DFT results

MgHf2N3 (R3m) | PBEsol | volume 12.0 Å³ per atom
LiYRh$_{4}$ (R$\bar{3}$m) | r2SCAN | volume 16.5 Å³ per atom
CsK2Sb (Fm-3m) | r2SCAN | volume 40.3 Å³ per atom
CaCuSb2 (P4/nmm) | r2SCAN+rVV10 | volume 23.6 Å³ per atom
ZnPtTeO6 (P321) | r2SCAN | volume 11.1 Å³ per atom
Fr$_{2}$YAcS$_{4}$ (R$\bar{3}$m) | r2SCAN | volume 33.1 Å³ per atom
Na$_{3}$HTe (P6$_{3}$/mmc) | r2SCAN+rVV10 | volume 20.8 Å³ per atom
post-perovskite CaTiO$_{3}$, spin polarization neglected | r2SCAN | volume 10.9 Å³ per atom [measured: CaTiO3 (Pnma): volume = 11.18 Å³/atom (diffraction)]
La$_{2}$Zn (Pnma) | r2SCAN | volume 29.5 Å³ per atom
PbBrF (Pnma) | r2SCAN+rVV10 | volume 22.9 Å³ per atom [measured: PbBrF (P4/nmm): volume = 22.10 Å³/atom (diffraction)]
MgCrO$_{4}$ (Cmcm) | r2SCAN | volume 12.1 Å³ per atom [measured: volume = 11.78 Å³/atom (diffraction)]
BeB$_{2}$Te$_{4}$ (I$\bar{4}$) | r2SCAN+rVV10 | volume 22.2 Å³ per atom
CsRb$_{3}$AgSb (Cmcm) | r2SCAN | volume 44.2 Å³ per atom
KNa$_{4}$Sb$_{4}$ (Immm) | r2SCAN+rVV10 | volume 27.2 Å³ per atom
Si$_{17}$N$_{21}$ (C2/m) | r2SCAN | volume 11.2 Å³ per atom
YGaSi (P$\bar{6}$m2) | r2SCAN+rVV10 | volume 19.4 Å³ per atom